| formula | symmetry | system | method | remark | calculated minimum direct band gap [eV] | experiment |
|---|---|---|---|---|---|---|
| Zr2Br5Cl3 | P1 | under biaxial strain of -2.4% in the (010) plane | PBE+D3(BJ) | - | 2.749 | - |
| GaInN2 | P3m1 | - | HSE | - | 1.275 | In0.5Ga0.5N (alloy, wurtzite, P63mc): band gap = 1.75 eV (film, 295 K, optical absorption) |
| MoLiCsO4 | Cm | - | HSE06@PBE | - | 5.772 | MoLiCsO4 (F-43m): optical gap = 4.2 eV (single crystal, optical absorption edge) |
| tetragonal BaTiO3 | P4mm | -3% uniaxial strain along [001] | HSE | - | 3.634 | unstrained BaTiO3 (tetragonal, P4mm): smallest direct gap = 3.13 eV (single crystal, 298 K, from k^2 extrapolation, optical absorption edge) |
| tetragonal BiOBr | - | under biaxial strain of +1.6% in the (001) plane | HSE06@PBE | - | 3.069 | unstrained BiOBr (P4/nmm): smallest direct gap = 3.0 eV (293 K, optical absorption) |
| AlScLa2O6 | R-3 | under biaxial strain of -1% in the (0001) plane | GGA-PBE | - | 4.503 | - |
| Sn2S3Se | - | two-dimensional structure | HSE | - | 1.797 | - |
| wurtzite CuI | P63mc | uniaxial [0001] strain of +0.8% | GFN1-xTB (tight binding) | - | 2.679 | unstrained CuI (F-43m): band gap = 2.95 eV |
| InS | P63/mmc | P63/mmc symmetry prior to optimization | HSE | - | 1.625 | InS (orthorhombic, Pnnm): smallest direct gap = 2.58 eV (single crystal, 10 K, optical absorption) |
| PbMg2SeTe2 | Cm | - | HSE06@PBE | - | 2.061 | - |
| SnCdO2 | P21/m | pressure: 12 GPa | DFT-LDA | doubtful: the gap is so narrow that the bands may be crossed or inverted | 0.469 | - |
| high quartz (SiO2) | - | under biaxial strain of -0.8% in the (11-20) plane | GGA-PBE | - | 5.783 | unstrained SiO2 (P42/mnm): optical gap = 8.75 eV (single crystal, 290 K, optical absorption threshold) |
| Ga3InN4 | P3m1 | - | HSE03 | - | 1.176 | Ga3InN4 (alloy, P63mc): band gap = 2.55 eV (film, 105 nm, 295 K, optical transmission) |
| ZrSi3O8 | C2 | pressure: 9 GPa | GGA-PBEsol | - | 3.453 | - |
| GeSi3O8 | C2 | uniaxial [001] strain of -2% | B3LYP | - | 6.944 | - |
| WZrO5 | Pmc21 | - | PBE+U | - | 1.077 | - |
| Ta3SbO10 | P4mm | - | r2SCAN+rVV10 | - | 2.151 | - |
| PbSc2B2O7 | R32 | - | mBJ | - | 5.796 | - |
| PdCaF6 | R-3 | under biaxial strain of -2% in the (0001) plane | HSE06@PBE | - | 4.512 | - |
| SnO2 | P3221 | - | HSE03 | - | 3.103 | SnO2 (P42/mnm): band gap = 3.7 eV (n-type) |
| Pb2NaRbCl6 | P4/mmm | pressure: 6 GPa | HSE06+D3(BJ) | - | 2.819 | - |
| GaInCu2O4 | P-3m1 | - | MS2 | - | 1.404 | - |
| CdTe | - | +1% axial strain along [001] at fixed cross-section | GW (G₀W₀@PBE) | - | 1.217 | unstrained CdTe (F-43m): band gap = 1.47 eV (direct) |
| MgCd2S3 | P63mc | +2% biaxial strain in the (10-10) plane, other dimensions held | HSE06@PBE | - | 2.394 | - |